Compound  Space group  System  Method  Remark  Result  observed
CdHgS2  P-4m2  -  DFT (LDA)  -  enthalpy of formation -0.49 eV atom⁻¹  -
γ2′-AuCd  -  -  PET-OMAD-S (machine-learned potential)  -  elastic Debye temperature θ_D 166.9 K  -
matlockite-type CaClF  -  (001) biaxial strain, ε = +1.5%  DFT-PBEsol  -  strain energy 1.615 meV/atom; mean biaxial stress (tension positive) 1.181 GPa  -
B2 CuPd  Pm-3m, no. 221  ε_[110] = -2%, uniaxial  DFT-PBEsol  without LO-TO splitting  maximum zone-center phonon frequency (no LO-TO splitting) 231 1/cm  -
L10 AuCu  P4/mmm, no. 123  -  DFT-r2SCAN  -  DOS within ~0.2 eV of E_F 0.281 states/eV per atom  -
rock-salt CaS  -  (001) biaxial strain, ε = +0.75%  GLLB-SC  doubtful  conduction-band effective mass 0.44 m_e  -
rock-salt RbF  Fm-3m  -  DFT-PBEsol  -  calculated density 3.930 g/cm³; nearest-neighbor distance averaged over all atoms 2.805 Å; cell parameter a 5.610 Å; mean Rb-site bond distance (CN = 6) 2.805 Å  density = 3.844 g/cm³ (NaCl structure, 298 K, X-ray density, X-ray diffraction), a = 5.63 Å (NaCl structure, x-ray diffraction)
InAlN2  R3m  -1.6% biaxial strain in the (0001) plane  HSE06@PBE  -  calculated energy band gap 1.89 eV  Al0.5In0.5N (alloy, wurtzite, P63mc): optical gap = 2.56 eV (film, sputtered on sapphire, degenerate n-type 10^20-10^21 cm-3, Burstein-Moss shifted)
CSnTi₂ MAX phase  P6₃/mmc, no. 194  -  DFT-r2SCAN  -  mean atomic volume 14.9 Å³/atom  -
Ag₃Cl₄K  Pm-3m, no. 221  -  DFT-PBE  -  conduction-band effective mass 0.29 m_e  -
CSiTa₂  Pmm2, no. 25  fixed W₂CSi cell  DFT-PBE  -  DOS within ~0.2 eV of E_F 0.586 states/eV per atom; ⟨v_F⟩ 3.616 10⁵ m/s  -
α-Ti  P6₃/mmc, no. 194  (0001) biaxial strain, ε = -1.2%  DFT-r2SCAN  -  DOS within ~0.2 eV of E_F 0.896 states/eV per atom; ⟨v_F⟩ 2.982 10⁵ m/s; polarization-averaged intraband plasma energy 3.857 eV; ħω_p,ab 3.738 eV; Drude plasma frequency for light polarized along c 4.084 eV; ⟨ρλ⟩ (orientational average) 12.29 10⁻¹⁶ Ω m²  unstrained Ti (P63/mmc): plasma energy = 2.52 eV (Drude fit by eye to infrared optical constants)